Computed values

When Eu1 Mg2 O6 Sb1 (R3) is calculated with r2SCAN, the volume is 11.9 Å³ per atom.
When In3AlTe6 (Cm) is calculated with r2SCAN, the volume is 41.2 Å³ per atom.
When Al1 Cs2 H3 (P6_3mc) is calculated with HSEsol, the volume is 26.0 Å³ per atom.
When Fe1 Hf3 Sn3 Zr2 (P6_3/mcm) is calculated with r2SCAN, the volume is 20.8 Å³ per atom.
When O10 P1 Pb1 V3 (Pna2_1) is calculated with r2SCAN+U, the volume is 14.8 Å³ per atom.
We ran r2SCAN on Sr2Pb2CoO7 (P-421m) and found that its volume is 17.2 Å³ per atom.
When Hf1 O6 Sr2 Zr1 (Fm-3m) is calculated with PBE, the volume is 14.4 Å³ per atom.
When α-cadmium sulphate (Pmn2_1) is calculated with HSE06, the volume is 12.6 Å³ per atom. In the lab, it shows a volume of 12.12 Å³/atom (diffraction).
We ran r2SCAN on As2 Co3 Mn5 (P4_2/mmc) and found that its volume is 13.6 Å³ per atom.
When Hg2SiO4 (I41/a) is calculated with r2SCAN+U, the volume is 17.7 Å³ per atom.
When Br3 I3 Mn1 Tc1 (P1) is calculated with r2SCAN+U, the volume is 35.5 Å³ per atom.
When Ti2O3(SO4) (F222) is calculated with HSE06, the volume is 17.9 Å³ per atom.
We ran r2SCAN on Li2Si2O5 (C2) and found that its volume is 11.8 Å³ per atom. When Li2Si2O5 (Ccc2) is measured, the volume is 11.23 Å³/atom (293 K, diffraction).
When vanadium oxydibromide (Imm2) is calculated with HSE06+D3, the volume is 20.7 Å³ per atom.
When Rb2Li2SnO4 (P21/c) is calculated with r2SCAN, the volume is 16.6 Å³ per atom.
When Co1 Cr1 Li2 O4 (R-3m) is calculated with r2SCAN+U, the volume is 8.3 Å³ per atom.
When Mo1 Na1 O2 (R-3m) is calculated with PBE, the volume is 10.6 Å³ per atom.
We ran HSE06 on B2 Mg1 O6 Si1 (R-3) and found that its volume is 8.2 Å³ per atom.
We ran r2SCAN+U+rVV10 on orthorhombic lanthanum manganite and found that its volume is 12.0 Å³ per atom. In the lab, it shows a volume of 12.14 Å³/atom (diffraction).
We ran PBE on B1 Be1 N1 O1 (P3m1) and found that its volume is 6.5 Å³ per atom.
When Co1 Rh9 (C2/m) is calculated with r2SCAN, the volume is 13.5 Å³ per atom.
When Hf2ZrO6 (P42/nmc) is calculated with r2SCAN, the volume is 11.2 Å³ per atom.
We ran r2SCAN on Ca1 Mg3 P4 Zn2 (P-3m1) and found that its volume is 19.1 Å³ per atom.
When Co8 O9 (P-31m) is calculated with r2SCAN+U, the volume is 9.9 Å³ per atom.